Computed values

* SrPbGeO5 (P-1, No. 2): r2SCAN formation energy from the elements -2.0 eV atom⁻¹
* CoBe2 (Cmcm, No. 63): r2SCAN volume per atom 8 A^3/atom
* ilmenite KSbO3: HSE06+D3 computed smallest valence-to-conduction band separation at the same k-point 5.13 eV, computed E_gap with SO coupling 4.91 eV, crystallographic density D_x 4.66 g/cm3, energy above the convex hull of competing phases 6 meV atom⁻¹
* double perovskite LiSm2OsO6: Boltzmann equation in the hybrid HSE06 (remark: without scattering by spins) lattice thermal conductivity anisotropy ratio κ_max/κ_min at 300 K (BTE, HSE06) 1.11, HSE06 lattice thermal conductivity along the least conductive direction at 300 K 3.03 W/mK, mean phonon thermal conductivity at 300 K from Boltzmann transport with the HSE06 hybrid functional 3.15 W/mK
* Ti5Ge2C3 (R-3m, No. 166): PBEsol lowest principal resistivity ρ_min at 300 K (phonon scattering only) 11.85 μΩ-cm, ρ_max/ρ_min over crystal directions 3.97, ρ_ph(77 K) from Ziman's resistivity formula 1.91 μΩ-cm, temperature coefficient of resistivity (TCR) due to electron-phonon scattering at 300 K 0.412 % per K, Drude transport lifetime τ_tr at T = 300 K 20.5 fs, DFT-PBEsol intraband plasma frequency 3.89 eV
* Bi4SnTe7 (P-3m1): r2SCAN+rVV10 G 20 GPa, elastic modulus (E) 49 GPa
* NiGe(BO3)2 (R-3, No. 148), (01-12) slab: r2SCAN+U specific surface energy 1.2 J/m2
* Li5BiO5 (C2/m, No. 12): r2SCAN G 57 GPa, elastic modulus (E) 141 GPa
* ThTi2O6 (C2/c), gap: HSE06, wavelength: 589, thickness: 500: r2SCAN with independent particles and HSE06's gap, at long wavelengths static refractive index in the independent-particle approximation 2.181, long-wavelength birefringence in the independent-particle approximation 0.126
* Tm2MoO6 (C2/c, No. 15): Boltzmann equation in the hybrid HSE06 coherence fraction κ_C/κ_L at 300 K (HSE06, BTE) 22.82 %, HSE06 anisotropy ratio (max/min) of the lattice thermal conductivity at 300 K 1.45, HSE06 lattice thermal conductivity along the least conductive direction at 300 K 2.08 W/mK, mean relative phonon linewidth at 300 K (HSE06) 2.6 %, mean phonon thermal conductivity at 300 K from Boltzmann transport with the HSE06 hybrid functional 2.47 W/mK
* MnCoGa2 (P4/mmm, No. 123): r2SCAN G 69 GPa, elastic modulus (E) 173 GPa
* petedunnite (CaZnSi2O6) (C2/c, No. 15): r2SCAN crystallographic density D_x 3.85 g/cm3, energy above the convex hull of competing phases 10 meV atom⁻¹, E_coh per atom 5.87 eV atom⁻¹
* Zn2GeSiN4 (P21): HSE06 total magnetic moment per atom 0.0 Bohr magnetons per atom
* MgNi4O8 (R-3m, No. 166), gap: HSE06, wavelength: 232, period: 120, width: 36, height: 180: r2SCAN+U with the gap of HSE06, with independent particles refractive index n of the film at 232 nm 1.82, optical constant k of the film at 232 nm 1.95
* Fe2P-type Pd2Ge: r2SCAN+rVV10 volume per atom 15 A^3/atom
* AlGeP (P3m1), (11-20) surface: r2SCAN specific surface energy 1.1 J/m2
* TiTa4W3 (R3m, No. 160): r2SCAN, with independent particles optical constant k of the film at 365 nm 2.64, refractive index n of the film at 365 nm 3.06
* Fe3Ga4 (C2/m, No. 12): r2SCAN G 66 GPa, elastic modulus (E) 169 GPa
* Ho3TlN (Pm-3m, No. 221), (210) slab: r2SCAN specific surface energy 1.5 J/m2
* CsCl-type LaZn: r2SCAN formation energy from the elements -0.3 eV atom⁻¹; vs experiment: formation enthalpy = -60 kJ/mol (give or take 0.053, at 298 K, by solution calorimetry in tin)
* cubic GaP: HSE06 volume per atom 20 A^3/atom; vs experiment: volume = 20.24 Å³/atom (diffraction)
* 1T-TiTe2 (P-3m1, No. 164): the RPA on the volume (on r2SCAN's orbitals) RPA equilibrium volume 26.91 A^3/atom; vs experiment: volume = 26.76 Å³/atom (diffraction)
* ilmenite NaSbO3 (R-3, No. 148): r2SCANh electronic dielectric constant 2.99, wavenumber of the lowest optical phonon at the Γ point 159 1/cm, wavenumber of the highest vibrational mode at the Brillouin zone center with TO–LO splitting 712 1/cm
* CrP3O9 (Cc): r2SCAN+U, with HSE06's ε∞ max. k_t² 0.1 %, largest g_33 over all crystal orientations 19.3 mV m/N, highest thin-film figure of merit for energy harvesting (e31,f²/ε) 0.2 GPa, max. thickness-shear k² 0.2 %